DFT results

[DFT-HSE06] Ni2InSn2 [Pmmn], (100) surface plane, d_slab = 8.8 Å (remark: doubtful: it includes the strain energy of another functional's geometry): surface energy = 0.78 J/m2
[HSE12] chalcopyrite BeGeN2, (110) surface plane, d_slab = 4.4 Å: computed VBM–CBM gap = 2.68 eV [measured: bulk BeGeN2 (Pmc21): band gap = 4.9 eV (powder, diffuse reflectance)]
[DFT-r2SCAN] WCoNi2Si5 [P3m1], (11-20) surface plane, d_slab = 5.6 Å: nearest-neighbor distance averaged over all atoms = 2.262 angstrom, height difference between the highest and lowest nuclei in the film = 4.197 angstrom, shortest interatomic distance d_min = 2.134 angstrom
[MS1] Ti2Pd2InGa [P-6m2], Mg_Ti, sublattice concentration 1/12: DOS near E_F (about ±0.4 eV) = 0.612 states/eV per atom
[vdW-DF-cx] WReS4 [Pmmn] (remark: doubtful: it includes the strain energy of another functional's geometry): enthalpy of formation = -0.77 eV atom⁻¹
[DFT-HSE06] MnIn2HfO6 [R3], Hf_Mn⁰, 40-atom host supercell: computed widest gap in the density of states around E_F = 1.464 eV, computed HOMO-LUMO energy gap ΔE_HL = 1.464 eV, net spin magnetization integrated over the cell = 15 μ_B, maximum local spin moment = 4.572 μ_B
[DFT-r2SCAN] LaFe2Si, (11-20)-oriented film, thickness ≈ 8 Å, indices referred to the ordered cell: DOS near E_F (about ±0.2 eV) = 0.779 states/eV per atom, near-E_F spin polarization = -23.29 %, maximum local spin moment = 2.571 μ_B
[HISS+SOC] CsAuSe3 [C2/c], (001) surface plane, d_slab = 3.5 Å: IP = 5.67 eV